| Compound | Symmetry | System | Method | Remark | Result | experiment |
|---|---|---|---|---|---|---|
| NiSi3As | P-3m1 | - | r2SCAN | - | density 4.13 g/cm³; cohesive energy 4.54 eV/atom; states at Fermi level 0.121 per eV per atom | - |
| Th2ZrRh3Sn3 | Amm2 | - | PBEsol | - | formation energy -0.9 eV/atom | - |
| CsY2Te3 | P-6m2 | - | PBE | - | density 5.28 g/cm³; energy above competing phases 14 meV/atom; cohesive energy 4.10 eV/atom; states at Fermi level 0.50 per eV per atom | - |
| NbCu2Si2 | I4/mmm | - | r2SCAN | - | net magnetic moment 0.0 μB/atom | - |
| GaP doped to 10^19.85 cm⁻³ with zinc and grown at 1000 °C with the anion chemical potential a fraction 0.72 of the way from the anion-poor to the anion-rich limit | - | - | HSE (33% exact exchange) with charged-cell correction | - | acceptor level 0.0474 eV | - |
| indium ejected from its lattice site in GaP under an applied strain of +2% | - | - | PBEsol | - | energy of the Frenkel pair 5.73 eV; pair's relaxation volume 1.31 Å³ | - |
| Pt5Bi | C2/m | - | r²SCAN+rVV10 | - | volume 17 Å³/atom | - |
| NiPdIn2 | Fm-3m | - | r²SCAN+rVV10 | - | volume 16 Å³/atom | - |
| CsRb3F4 | Pm-3m | - | r2SCAN | - | formation energy -2.9 eV/atom | - |
| YMgSi4N7 | P63 | - | PBEsol | - | theoretical band gap 3.4 eV | - |
| Th2SbN2 | I4/mmm | - | r2SCAN | - | volume 23 Å³/atom | volume = 22.25 Å³/atom (diffraction) |
| SiC: 4H-SiC with 2 Cl and 1 H added, in charge state +2, structure 711f65 | - | - | PBEsol | - | energy from the start -1.19 eV | - |
| V2Si2O9 | Pmn2_1 | - | r2SCAN | - | formation energy -2.7 eV/atom | - |
| AlN incorporating 5% GaN and 10^16.6 magnesium atoms per cm³, grown at 1125 °C with anion share 1 under a hydrogen pressure of 10^0 bar and subsequently heat-treated at 1125 °C | - | - | HSE (33% exact exchange) | hydrogen from H2 or its compound with the anion, whichever gives it the lower chemical potential | acceptor level 0.886 eV | - |
| WIr | P4/mmm | - | PBE | - | formation energy -0.3 eV/atom | - |
| UIr3B4 | P6_3/m | - | r2SCAN | - | density 15.29 g/cm³; energy above competing phases 163 meV/atom; cohesive energy 6.80 eV/atom; states at Fermi level 0.51 per eV per atom | - |
| 20-micron 4H-Al3GaN4 layer with 4E15/cm³ doping | - | - | PBE bands corrected to HSE06 with PBE electron-phonon scattering, in an energy-diffusion equation | - | field at which electrons ionise 10⁴ times per cm 6.31 MV/cm | - |
| CaSnO3 | R-3 | - | r²SCAN+rVV10 | - | volume 13 Å³/atom | volume = 13.29 Å³/atom (diffraction) |
| PtIn2 | Fm-3m | - | PBE | - | net magnetic moment 0.0 μB/atom | - |
| AlN: AlN with 3 H added, in charge state +1, structure 78eaf9 | - | - | PBEsol | - | energy from the start 0.77 eV | - |
| YInS2 | R-3m | interstitial hydrogen | r²SCAN+rVV10, against HSE06's band edges | - | defect's donor level, below the conduction-band bottom 1.05 eV; interstitial hydrogen's acceptor level above the valence-band top 0.46 eV; defect's deepest level, from the nearer band edge 0.46 eV | - |
| TiNi6Si | P4/mmm | - | r2SCAN | - | volume 11 Å³/atom | - |
| RbTh3As4 (0001) | R-3m | another cut | PBE | - | surface energy 0.6 J/m2 | - |
| Pd2GaAl | P2_1 | - | r2SCAN | - | volume 15 Å³/atom | - |